First-principles data

- η-AuSn4 (Ccce), biaxial ε_∥ = -2.4%, (100) plane: PET-MAD-S 1.6 (machine-learned potential) E(ε) − E(0) 8.139 meV atom⁻¹, direction-averaged in-plane stress σ_ip (positive for tension) -2.147 GPa
- tetragonal C2LaNb (P4/mmm): MACE-MPA-0 (machine-learned potential) atomic volume 14.9 Å3/atom
- tetragonal CuLaOSe (P4/nmm), biaxial ε_∥ = +3%, (001) plane: PBEsol atomic volume 17.8 Å3/atom; vs measured: unstrained CuLaOSe (P4/nmm): volume 18.19 Å³/atom (diffraction)
- monoclinic Ge2O8V3 (P2_1/c): PBE+U a-axis lattice constant 5.937 Å, b-axis lattice constant 5.038 Å, unit-cell edge length c 10.55 Å, conventional unit-cell parameter β 93.20 degrees
- monoclinic Hf3Se8Zr (P2/m): PBE+D3(BJ) energy relative to the C2/m ordering -0.139 meV atom⁻¹
- TaNbP2 (Pmm2), +0.5% uniaxial strain along [100]: r²SCAN electronic density of states near the Fermi level (within about 0.2 eV) 0.160 states/eV per atom
- tetragonal Li2S4SnSr (I-42m), [100] axis strained by +2.4%, remaining dimensions unchanged: PBEsol lowest Γ-point phonon frequency excluding acoustic modes (imaginary reported as negative) 91.63 cm-1, average ε_∞ 5.304, isotropically averaged refractive index n(λ → ∞) 2.303
- CoPtCu (I4mm): EAM (force field) isotropic shear modulus μ (Hill approximation) 53.92 GPa, polycrystalline Young's modulus (Hill) 146.5 GPa, elastic stiffness constant C11 263.6 GPa, elastic stiffness constant C12 117.0 GPa, elastic stiffness constant C13 153.2 GPa, elastic stiffness constant C33 190.2 GPa
- tetragonal Al3FeNi3Zn (P4mm): LDA formation energy from the elements -0.54 eV per atom
- CoSi3P3 (P21): PBE largest atomic spin magnetic moment 0.000 Bohr magnetons
- rhombohedral CdSSe3Zn3 (R3m): PBEsol K_0 64 GPa
- rhombohedral O3TlY (R32): r²SCAN+D3(BJ) elastic stiffness constant C13 104.3 GPa, elastic stiffness constant C33 165.6 GPa, elastic stiffness constant C44 40.70 GPa
- orthorhombic HfO8Ti2V (Pmmm): PBE (remark: doubtful: it includes the strain energy of another functional's geometry) formation energy from the elements -2.93 eV per atom
- Li2TaVO6 (R-3): MACE-MPA-0+D3(BJ) (machine-learned potential) K_0 155 GPa
- orthorhombic CN2NbTa2 (Amm2): PBE electronic density of states near the Fermi level (within about 0.2 eV) 0.239 states/eV per atom
- monoclinic Nb2O5 (P2_1/m), [100] axis strained by +2.4%, remaining dimensions unchanged: optB88-vdW (remark: doubtful) directional harmonic mean hole mass ⟨1/m_h*⟩⁻¹ 2.393 mₑ
- orthorhombic MgO2Zn (Pmc2_1): r²SCAN isotropic shear modulus μ (Hill approximation) 46.18 GPa, polycrystalline Young's modulus (Hill) 124.5 GPa
- trigonal AlGa5N5P (P3m1), +1.5% shear, axes [1-100] and [11-20]: PBEsol mean nearest-neighbour distance 1.969 Å, d_min(Al–first shell) 1.897 Å, d_max from Al to its first coordination shell 1.964 Å
- rhombohedral AlAs3In3P (R3m): LDA a-axis lattice constant 4.162 Å, unit-cell edge length c 40.79 Å, calculated density 5.105 g/cm^3, mean nearest-neighbour distance 2.515 Å, d_min(P–first shell) 2.522 Å, d_max from P to its first coordination shell 2.539 Å
- trigonal F6Li2Zr, +1% biaxial strain parallel to (0001), zero out-of-plane strain: PBE0@PBE calculated smallest direct gap 10.41 eV
- rhombohedral Ca2SeTe (R3m): PBEsol (remark: without LO-TO splitting) maximum zone-center phonon frequency (no LO-TO splitting) 222 cm-1
- tetragonal CdTe2Zn (P-4m2): r²SCAN lowest Γ-point phonon frequency excluding acoustic modes (imaginary reported as negative) 44.80 cm-1
- tetragonal CuW (P4/mmm), -3% biaxial strain parallel to (001), zero out-of-plane strain: PET-OMAD-S (machine-learned potential) lowest Γ-point phonon frequency excluding acoustic modes (imaginary reported as negative) 161.2 cm-1
- tetragonal CsF6KMn2 (P4/mmm): PBE+U total magnetic moment per atom 0.00 Bohr magnetons per atom
- Co2NiNb2O8 (C2/c): PBE+U atomic volume 11.4 Å3/atom
- PbZnTe2 (P3m1): SevenNet-l3i5 (machine-learned potential) elastic stiffness constant C11 42.07 GPa, elastic stiffness constant C12 20.14 GPa, elastic stiffness constant C13 19.25 GPa, elastic stiffness constant C33 54.08 GPa, elastic stiffness constant C44 -0.20 GPa
- monoclinic LuO8ScTa2 (P2), biaxial ε_∥ = +1.6%, (001) plane: PBE calculated smallest direct gap 4.064 eV
- tetragonal chalcocite (Cu2S), uniaxial strain ε = +0.5% along [110]: PBEsol lowest Γ-point phonon frequency excluding acoustic modes (imaginary reported as negative) 53.41 cm-1
- SSeSn2, sheet, uniaxial strain ε_xx = +1.2%, x ∥ shortest lattice vector: WC calculated E_g 0.84 eV
- tetragonal NbO6Sr2Ti (P4/mmm), biaxial ε_∥ = +0.5%, (001) plane: PET-OMat-S (machine-learned potential) atomic volume 13.1 Å3/atom
- orthorhombic Pd3PtSi4 (Amm2): PBE electronic density of states near the Fermi level (within about 0.2 eV) 0.211 states/eV per atom
- HfTiSi2 (Cmmm): PBE electronic density of states near the Fermi level (within about 0.2 eV) 0.528 states/eV per atom